Calculated properties

orthorhombic Mn2GeS4 (space group Pnma, no. 62) | r²SCAN | volume 20.2 Å³/atom; vs measured: volume = 20.55 Å³/atom (diffraction)
tetragonal LiBO2 | HSE | volume 7.1 Å³/atom; vs measured: LiBO2 (P21/c): volume = 9.26 Å³/atom (diffraction)
orthorhombic intermetallic LaRhGa4 (space group Cmcm, no. 63) | r2SCAN+rVV10 | volume 18.8 Å³/atom
BeTe (space group F-43m) | r²SCAN | volume 22.6 Å³/atom
Bi5Ti2O12 (space group C2/m) | r²SCAN | volume 14.1 Å³/atom
monoclinic intermetallic Er3Ni2Ga4 (space group C2/m, no. 12) | r²SCAN | volume 18.1 Å³/atom
rhombohedral rubidium lithium niobium oxide RbLi6NbO6 (space group R-3m, no. 166) | HSE | volume 10.1 Å³/atom
tetragonal intermetallic Zr3Ag4Zn2 (space group I4/mmm, no. 139) | r²SCAN | volume 18.2 Å³/atom
ScTi3As2 (space group I4mm) | r²SCAN | volume 16.9 Å³/atom
In3Ga5O12 (space group Ia-3d) | r²SCAN | volume 11.1 Å³/atom
tetragonal iron zinc germanide Fe9ZnGe2 (space group P4/mmm, no. 123) | r²SCAN | volume 12.1 Å³/atom
rhombohedral FeTi2(PO4)3 (space group R-3c, no. 167) | r2SCAN+U | volume 12.3 Å³/atom
orthorhombic Si2Te (space group Cmcm, no. 63) | HSE06+D3 | volume 24.6 Å³/atom
tetragonal MgCdSi2P4 (space group I-4, no. 82) | r2SCANh | volume 20.9 Å³/atom
cubic intermetallic MgTc (space group Pm-3m, no. 221) | DFT-LDA | volume 15.0 Å³/atom
rhombohedral actinium gallium nitride AcGaN (space group R-3m, no. 166) | r²SCAN | volume 21.1 Å³/atom